Computed values

- Y₃Mn₄Ga₄ (space group No. 71): GGA-PBE atomic volume 18.9 Å³/atom
- Sr2IrMnO6 (space group P21/c): PBE+U atomic volume 13.1 Å³/atom
- AlBN₂ (space group No. 160): TPSS electron effective mass 0.42 mₑ
- Sr3ZrTi2O9 (space group P4/mmm), +0.8% biaxial strain in the (001) plane: GGA-PBE lattice strain perpendicular to the (001) planes -0.425 %
- Mg₄S₃Te (space group No. 156): r²SCAN elastic stiffness coefficient c33 88.51 GPa, elastic stiffness coefficient c44 15.37 GPa, Poisson's ratio νH in the Hill approximation 0.342, longitudinal sound velocity vl (polycrystalline) 5.399 km/s, polycrystalline transverse sound velocity 2.649 km/s, elastic Debye temperature θD 302.7 K
- MnB₄ (space group No. 71), spin-restricted: DFT-LDA atomic volume 7.0 Å³/atom; vs expt.: MnB4 (C2/m): volume = 7.33 Å³/atom (diffraction)
- Li₂Ga (space group No. 63): DFT-LDA atomic volume 14.3 Å³/atom; vs expt.: volume = 15.83 Å³/atom (diffraction)
- CdHgZnTe₃ (space group No. 156): GGA-PBE G_VRH 14.40 GPa, aggregate Young's modulus Y (VRH) 38.17 GPa, elastic stiffness coefficient c11 55.43 GPa, elastic stiffness coefficient c12 28.99 GPa, elastic stiffness coefficient c13 22.83 GPa, elastic stiffness coefficient c33 67.55 GPa
- CoCrO₄ (space group No. 63), (010) biaxial strain, ε = +2.4%: GGA-PBE (remark: doubtful) unit cell dimension a 5.696 Å, unit-cell edge length b 7.762 Å, unit-cell parameter c 6.288 Å, density ρ 4.180 g/cc, mean NN distance 1.725 Å, shortest bond length from Cr to its first coordination sphere 1.647 Å; vs expt.: CoCrO4 (Cmcm): a = 5.524, b = 8.308, c = 6.234 Å (diffraction, on the paper's own axes); unstrained CoCrO4 (phase not stated): density = 4 g/cm³ (298 K)
- Al₃GaP₄ (space group No. 215): GGA-PBE ΔHf -0.58 eV/atom
- Hf2W (space group Cmmm), +2.4% uniaxial strain along [010], other dimensions held: GGA-PBEsol mean NN distance 2.820 Å, shortest bond length from W to its first coordination sphere 2.642 Å, d_max from W to its first coordination shell 2.642 Å
- kyawthuite (BiSbO₄), (001) biaxial strain, ε = -1%: PET-OMat-S (machine-learned potential) atomic volume 13.7 Å³/atom; vs expt.: unstrained BiSbO4 (C2/c): volume = 12.86 Å³/atom (293 K, diffraction)
- Si2GeO6 (space group C2): GW (G₀W₀@PBE) theoretical band gap 7.66 eV
- Hf₂Ni₃Si₄ (space group No. 64): GGA-PBEsol theoretical band gap 0.00 eV
- AuCu3-type MgPd₃: PET-MAD-S 1.6 (machine-learned potential) atomic volume 15.2 Å³/atom
- AgCoMnO₄ (space group No. 62): r²SCAN total magnetic moment per atom 0.14 μB per atom
- t-HfO₂: MACE-MPA-0+D3(BJ) (machine-learned potential) atomic volume 11.0 Å³/atom; vs expt.: HfO2 (P21/c): volume = 11.53 Å³/atom (diffraction)
- NbPtSiP (space group P4/nmm): GGA-PBEsol ΔHf -0.48 eV/atom
- FeNi2As2O8 (space group Cmce): PBE+U unit cell dimension a 6.119 Å, unit-cell edge length b 11.38 Å, unit-cell parameter c 8.361 Å
- Ti₂IrNiSi₂ (space group No. 31), (100) biaxial strain, ε = +1.5%: r²SCAN unit cell dimension a 3.677 Å, unit-cell edge length b 6.312 Å, unit-cell parameter c 7.237 Å, density ρ 7.963 g/cc, mean NN distance 2.442 Å, shortest bond length from Ir to its first coordination sphere 2.349 Å
- LiGaMo₂O₈ (space group No. 2), (010) biaxial strain, ε = -3.6%: r²SCAN (remark: doubtful: two programs disagree under PBEsol) theoretical band gap 3.54 eV
- Ga4TeSeS2 (space group P3m1): PBEsol0 theoretical band gap 1.65 eV
- LuAlO3 (space group R32): revPBE (remark: doubtful) hole effective mass (harmonic mean over directions) 1.651 mₑ
- AuCu₃Sn₄ (space group No. 12): GGA-PBE atomic volume 20.9 Å³/atom
- WMoB₄ (space group No. 164), (0001) biaxial strain, ε = -1.2%: GGA-PBEsol density of electronic states g(E) within roughly 0.4 eV on either side of the Fermi level 0.289 states/eV per atom, strain energy per atom 5.768 meV atom⁻¹, mean in-plane stress σ∥ (positive = tensile) -8.458 GPa
- W₄PI (space group No. 99): rev-vdW-DF2 density ρ 13.60 g/cc, unit cell dimension a 3.213 Å, mean first-shell distance ⟨R⟩ for the W site 2.826 Å
- LiBeP (space group No. 129), (001) biaxial strain, ε = +1.5%: GGA-PBEsol theoretical band gap 1.04 eV
- Ti3NiSi4 (space group Pm), +1% biaxial strain in the (001) plane: GGA-PBE atomic volume 14.3 Å³/atom
- hexagonal La₂O₃ (space group No. 164): GW (G₀W₀@PBE) theoretical Eg (direct) 5.521 eV; vs expt.: La2O3 (C-form, Ia-3): optical gap = 5.6 eV (film, onset of strong absorption, UV absorption edge)
- Hf4SO7 (space group P1), -2% uniaxial strain along [010]: DFT-LDA unit cell dimension a 5.128 Å, unit-cell edge length b 5.044 Å, unit-cell parameter c 5.362 Å, density ρ 10.40 g/cc, mean NN distance 2.080 Å, shortest bond length from Hf to its first coordination sphere 1.977 Å
- InGaTe₂, freestanding sheet: HSE06@PBE theoretical Eg (direct) 1.996 eV
- Ge3Si3N8 (space group R3): GGA-PBEsol (remark: doubtful: it includes the strain energy of another functional's geometry) ΔHf -0.71 eV/atom